Simulation summary

VCl₃ [R-3] by rVV10 => V spin moment 1.69 μ_B
VOCl [Pmmn] by HSE06+D3 => V spin moment 1.50 μ_B; vs measured: ordered moment = 1.48 μB (orthorhombic, for V, 4 K)
CdI2-type VCl₂ by rev-vdW-DF2 => V spin moment 2.27 μ_B
A15 V3Ge [Pm-3n] by HSE06 => V spin moment 1.45 μ_B
VMoO₅ [P4/n] by GGA-PBEsol => V spin moment 0.42 μ_B; vs measured: ordered moment = 0.41 μB (for V, 2 K, neutron powder diffraction)